Calculated properties

## AlP (R-3m)
rVV10 results
average volume per atom: 22 A^3/atom

## Ni3Rb2S4 (Fmmm)
PBEsol results
average volume per atom: 22 A^3/atom

## rock-salt CsCl, +1% uniaxial deformation along [110]
revPBE+D3 results
average volume per atom: 46 A^3/atom
measured: unstrained CsCl (Fm-3m): volume 43.24 Å³/atom (diffraction)

## Zn4CdSe5 (I-4m2), (001)-plane biaxial strain: -2.4%
LDA results
average volume per atom: 22 A^3/atom

## Ti2SrCaO6 (Pmm2)
rigid-ion Morse (force field) results
remark: doubtful
average volume per atom: 12 A^3/atom

## Ti2SiGe (Pmmm)
PET-MAD-S 1.6 (machine-learned potential) results
average volume per atom: 15 A^3/atom

## NbTaN (P4/nmm)
PBEsol results
average volume per atom: 13 A^3/atom

## Ni4Ti3Al (Im-3m)
MACE-MPA-0 (machine-learned potential) results
average volume per atom: 13 A^3/atom

## Ti3NbO8 (Cm)
r2SCAN results
average volume per atom: 12 A^3/atom

## SnAu2Ag (F-43m)
PET-MAD-S 1.6 (machine-learned potential) results
average volume per atom: 19 A^3/atom

## AgAl3 (C2/m), +1.6% biaxial strain in the (001) plane
SevenNet-l3i5 (machine-learned potential) results
average volume per atom: 17 A^3/atom

## ZnPbTe2 (R-3m), at 1 GPa
r2SCAN results
average volume per atom: 28 A^3/atom

## NiSc3Si3 (C2/m), (001)-plane biaxial strain: -3%
PBEsol results
average volume per atom: 16 A^3/atom

## VTaSe5 (I4mm), at 4 GPa
vdW-DF-C09 results
remark: doubtful: it relaxed to a cell whose proportions differ from the given one's by over 8%
average volume per atom: 32 A^3/atom

## rock-salt ScN (Fm-3m), +0.5% uniaxial deformation along [001]
PBEsol results
average volume per atom: 11 A^3/atom
measured: unstrained ScN (Fm-3m): volume 11.46 Å³/atom (diffraction)

## WSnO5 (Pmn21)
r2SCAN results
average volume per atom: 14 A^3/atom

## Cd3SeTe2 (Imm2), (010)-plane biaxial strain: +1.5%
bond-order (force field) results
average volume per atom: 32 A^3/atom

## rock-salt LaS
PW91 results
average volume per atom: 26 A^3/atom
measured: volume 25.08 Å³/atom (diffraction)

## InAl3P4 (P-43m)
PBE+D3(BJ) results
average volume per atom: 22 A^3/atom

## ScInNa2O4 (P-3m1)
PBE results
average volume per atom: 15 A^3/atom

## Ga2Te5 (I4/m)
rev-vdW-DF2 results
average volume per atom: 32 A^3/atom

## TaSi5C6 (P3m1), +2% biaxial strain in the (0001) plane
PET-OMat-S (machine-learned potential) results
average volume per atom: 11 A^3/atom

## Si5GeN8 (Cc)
GFN1-xTB (tight binding) results
average volume per atom: 12 A^3/atom

## Mg2SSe (R3m)
vdW-DF-cx results
average volume per atom: 25 A^3/atom